Computed values

| crystal | symmetry | case | theory | remark | computed band gap [eV] | measured |
|---|---|---|---|---|---|---|
| BP | P63/mmc | +0.75% biaxial strain in the (0001) plane | GFN1-xTB (tight binding) | - | 0.8 | unstrained BP (F-43m): band gap = 2.0 eV (300 K) |
| ZrGeO4 | I41/a | +6.75% shear strain between [100] and [001] | hybrid DFT (HSE06) | - | 5.8 | - |
| CsCl-type AgLi | Pm-3m, cubic | using the AgZn cell parameters | LDA+SOC | - | 0.0 | - |
| In5Ga3P4As4 | Cm, monoclinic | - | DFT-LDA | doubtful: the gap is so narrow that the bands may be crossed or inverted | 0.1 | - |
| Ru3Mo4 | I4/mmm, tetragonal | - | HSEsol | - | 0.0 | - |
| C14H18Ag2Cl4N2 | C2/m, monoclinic | - | HSE06+D3 | - | 1.6 | - |
| ZnSn2Se3 | I4/mmm | on the lattice of CdSn2Se3 | hybrid DFT (HSE06) | - | 0.0 | - |
| AgCu2F4 | P-42m, tetragonal | 1 GPa | PBEsol+DMFT | - | 0.0 | - |
| NbRuCoAl | F-43m, cubic | - | hybrid DFT (HSE06) | - | 0.0 | - |
| HfFe2 | Fd-3m, cubic | using the HfMo2 cell parameters | r2SCAN-L | - | 0.0 | - |
| InGaS3 | Cmc21 | -1.2% biaxial strain in the (010) plane | HSE06+D3(BJ) | - | 3.0 | unstrained InGaS3 (P61): band gap = 2.73 eV (imaging spectroscopic ellipsometry) |
| GeSi13 | Cm, monoclinic | +1.6% [010] uniaxial strain | DFT (r2SCAN) | - | 0.6 | - |
| AgGa2S3Cl | Cm, monoclinic | - | DD-r2SCANH | - | 3.1 | - |
| Zr2Ti2Au | Cmmm | - | DFT (r2SCAN) | - | 0.0 | - |
| Bi2Sb4SeTe8 | Cm, monoclinic | (001) in-plane biaxial strain of +3.6%, no out-of-plane cell relaxation | DFT-LDA | - | 0.2 | - |
| InGaZnO4 (indium gallium zinc oxide) | R3m, rhombohedral | (10-10) in-plane biaxial strain of +1.5%, no out-of-plane cell relaxation | DFT (r2SCAN) | - | 1.6 | unstrained InGaZnO4 (R-3m): band gap = 3.5 eV (single crystal) |